Computed values

With r2SCAN+U, we obtain for CrTiF₆ (No. 2) a volume of 12.5 Å³ per atom.
Calculations on CaBiO₂Br (No. 63) with r2SCAN+rVV10 yield a volume of 19.4 Å³ per atom.
Calculations on CaMg₂In₂N₄ (No. 164) with DFT-r2SCAN yield a volume of 14.1 Å³ per atom.
Calculations on Sr₂Fe₃As₄ (No. 13) with DFT-r2SCAN yield a volume of 21.7 Å³ per atom.
Calculations on Ti2VMoC4 (I4/mmm) with DFT-r2SCAN yield a volume of 9.8 Å³ per atom.
With DFT-r2SCAN, we obtain for CeCu₂Si₂ (No. 139) a volume of 16.4 Å³ per atom. Experimentally, CeCu2Si2 (I4/mmm) has a volume of 16.59 Å³/atom (198 K, diffraction).
With r2SCAN+D4, we obtain for BiBr3 (P42/m) a volume of 30.9 Å³ per atom. When BiBr3 (C2/m) is measured, the volume is 36.37 Å³/atom (diffraction).
With r2SCAN+U, we obtain for MnCl₃ (No. 15) a volume of 22.3 Å³ per atom.
With r2SCAN+rVV10, we obtain for Li2IBr (Pmc21) a volume of 28.3 Å³ per atom.
With HSEsol, we obtain for Ca₂TmAgTe₄ (No. 65) a volume of 29.5 Å³ per atom.
Calculations on PbTa₂S₃ (No. 164) with r2SCAN+rVV10 yield a volume of 19.5 Å³ per atom.
With DFT-r2SCAN, we obtain for K₃AuSn₄ (No. 59) a volume of 36.3 Å³ per atom.
With DFT-r2SCAN, we obtain for Gd₅Pb₃ (No. 193) a volume of 30.6 Å³ per atom.
Calculations on NaCoMn₂O₆ (No. 1) with r2SCAN+U yield a volume of 11.9 Å³ per atom.
With r2SCAN+rVV10, we obtain for Mn5AlTe8 (P3m1) a volume of 25.8 Å³ per atom.
Calculations on CsCaLaTe3 (Cmcm) with DFT-PBE yield a volume of 45.3 Å³ per atom.
Calculations on tetragonal CsN₃ (No. 140) with DFT-r2SCAN yield a volume of 21.8 Å³ per atom.
With r2SCAN+U, we obtain for Cs₂FeAuF₆ (No. 123) a volume of 18.6 Å³ per atom.
With DFT-r2SCAN, we obtain for KCaAs (P63/mmc) a volume of 27.0 Å³ per atom.
Calculations on Cu₂NiO₄ (No. 160) with DFT-r2SCAN yield a volume of 9.8 Å³ per atom.
With DFT-r2SCAN, we obtain for LaGd₂Pt₂ (No. 148) a volume of 25.7 Å³ per atom.
With DFT-r2SCAN, we obtain for Y₂C₂As (No. 12) a volume of 18.2 Å³ per atom.
With DFT-PBE, we obtain for Mg₂Nb₄O₇ (No. 123) a volume of 11.7 Å³ per atom.
Calculations on RbCaOsO₄ (No. 129) with DFT-r2SCAN yield a volume of 14.2 Å³ per atom.
With r2SCAN+rVV10, we obtain for CsBSe₃ (No. 14) a volume of 28.2 Å³ per atom. As measured, it has a volume of 28.56 Å³/atom (diffraction).
With DFT-r2SCAN, we obtain for Fe₃GaH (No. 221) a volume of 10.1 Å³ per atom.
Calculations on Tb₂Rh₂CuBe (No. 12) with DFT-r2SCAN yield a volume of 16.4 Å³ per atom.
With DFT-PBE, we obtain for ScMn₆Ga₂Ge₄ (No. 191) a volume of 14.2 Å³ per atom.
Calculations on Mn₂TiO₅ (No. 9) with r2SCAN+U yield a volume of 10.5 Å³ per atom.
Calculations on CaMn2P2 (P-3m1) with r2SCAN+rVV10 yield a volume of 19.3 Å³ per atom.
Calculations on NdAgAs₂ (No. 129) with DFT-r2SCAN yield a volume of 21.7 Å³ per atom. In experiments on NdAgAs2 (Pmmn), the volume is 21.34 Å³/atom (diffraction).
With DFT-PBE, we obtain for Zr₂TiO₃ (No. 189) a volume of 12.3 Å³ per atom.